How well do first-principles methods describe K3Cu8S6 (C2/m)?

Volume
- calculated, r²SCAN: 18.31 Å³/atom
- experiment: 18.72 Å³/atom (diffraction)

Density
- calculated, r²SCAN: 4.36 g/cm³
- experiment: 4.24 g/cm³ (monoclinic, X-ray density)